Calculated properties

Ba2Te2SeS [P1, No. 1], -2.4% biaxial strain parallel to (001) by PET-OMat-S (machine-learned potential) → volume 36.8 A^3/atom
Hf3ZrO2S2 [P3m1, No. 156] by HISS → calculated energy band gap 0.00 eV
Nb2Ga5Pd [C222] by DFT (PBEsol) → incompressibility 148 GPa
scandium zirconium zinc nitride (Sc2ZrZnN) [P4/mmm, No. 123] by PET-OMat-S (machine-learned potential) → formation energy from the elements -0.96 eV/atom
Ge3Si2 [R-3m], +3% biaxial strain in the (0001) plane by CAM-B3LYP → calculated direct band gap 3.119 eV, strain-induced change in total energy 24.92 meV per atom, mean in-plane stress σ∥ (positive = tensile) 5.823 GPa
CuAlI4 [I-4] by DFT (PBEsol) → εs 5.8
CuIn [P63/mmc] by DFT (PBEsol) → formation energy from the elements 0.04 eV/atom
Sm2ZnIn intermetallic [P4/mmm, No. 123] by DFT (PBEsol) → softest optical mode frequency at q = 0 (negative if unstable) 76.87 cm-1
HgPbSSe [P6_3mc, No. 186] by DFT (PBEsol) (remark: doubtful) → average ε∞ 9.729, mean long-wavelength refractive index 3.119
V3Nb [P4/mmm], on the lattice of V3W by DFT (PBEsol) → (ρλ)_ab 3.939 10⁻¹⁶ Ω m², ρλ product along [001] 3.497 10⁻¹⁶ Ω m²
Na2LiO3 [Cm] by DFT (r2SCAN) → volume 12.5 A^3/atom
skippenite (Bi2Se2Te) [R-3m], +1.2% shear strain between [1-100] and [11-20] by r2SCAN+rVV10 → strain-induced change in total energy 0.382 meV per atom, shearing stress 0.331 GPa
VWS3Se [P3m1, No. 156], in the unit cell of TaWS3Se by r2SCAN+D3(BJ) → DOS within ~0.2 eV of EF 0.168 states/eV per atom, spin polarisation of the electronic states near the Fermi level -45.85 %, maximum atom-resolved spin moment 1.014 μ_B
rubidium scandium telluride (RbScTe2) [P6_3/mmc, No. 194] by DFT (PBEsol) → calculated direct band gap 1.297 eV
Pt2SnSiS2 [P2_1, No. 4] by PET-MAD-S 1.6 (machine-learned potential) → transverse acoustic velocity vT in polycrystalline form 2.850 km s⁻¹, Debye temperature derived from elastic moduli 359.8 K
Li2TaNbO6 [Amm2], +0.5% biaxial strain in the (001) plane by PET-OMat-S (machine-learned potential) → volume 14.5 A^3/atom
Mn2RhIn intermetallic [F-43m, No. 216], in the unit cell of Mn2CoIn by r2SCAN+rVV10 → net spin moment 2.00 Bohr magnetons per atom
Mo8NbW intermetallic [P-1, No. 2] by hybrid DFT (HSE06) → formation energy from the elements -0.05 eV/atom
zinc manganese fluoride (ZnMnF6) [R-3, No. 148] by DFT (PBEsol) (remark: without LO-TO splitting) → ω_max(Γ) 622 cm-1
yttrium boride (YB) [Cmcm, No. 63] by r2SCAN+SOC (remark: without LO-TO splitting) → ω_max(Γ) 951 cm-1
manganese gold nitride (Mn3AuN) [P-4m2, No. 115] by DFT (r2SCAN) → DOS within ~0.4 eV of EF 0.414 states/eV per atom, largest normal-mode wavenumber at the simulation cell's Brillouin-zone center 598.4 cm-1, maximum atom-resolved spin moment 3.578 μ_B
MgHg2TeSSe [P2_1, No. 4] by DFT (r2SCAN) → softest optical mode frequency at q = 0 (negative if unstable) 22.06 cm-1
mercuric telluride [P4_2/mnm, No. 136] by DFT (PBEsol) (remark: without LO-TO splitting) → ω_max(Γ) 139 cm-1; vs experiment: HgTe (zinc blende, F-43m): highest zone-centre phonon = 116 cm⁻¹ (film, 1.5 K, resonant Raman scattering)
Ge3Pb3C2 [Cm, No. 8] by r2SCAN+SOC → formation energy from the elements 0.71 eV/atom
Mg2Be4S3Se3 [P3m1] by DFT (PBEsol) → effective mass of electrons 0.65 mₑ
lanthanum nitride (La2N) [P4/mmm, No. 123] by DFT (PBEsol) → density ρ 6.967 g/cc, nearest-neighbor distance averaged over all atoms 2.556 angstrom, unit cell dimension a 3.715 angstrom, lattice parameter c 5.040 angstrom, ⟨d⟩ from the N site to its 6 NNs 2.591 angstrom
strontium molybdenum fluoride (SrMoF6) [P312, No. 149], +0.8% biaxial strain parallel to (11-20) by hybrid DFT (HSE06) → out-of-plane strain ε⊥ for the (11-20) orientation -1.248 %
barium strontium scandium sulfide (BaSrSc2S6) [Cm, No. 8] by MACE-MPA-0+D3(BJ) (machine-learned potential) → incompressibility 44 GPa
indium gallium phosphide (InGa2P3) [I-4m2, No. 119], -2.4% biaxial strain parallel to (001) by hybrid DFT (HSE06) → calculated energy band gap 2.04 eV
tantalum aluminum carbide (Ta3AlC) [Cmcm, No. 63] by DFT (PBEsol) → incompressibility 218 GPa
CsSnF2Br [Cm, No. 8] by PBEsol+D3(BJ) → formation energy from the elements -2.16 eV/atom
NbPtIn intermetallic [F-43m, No. 216] by PET-OMat-S (machine-learned potential) → volume 20.7 A^3/atom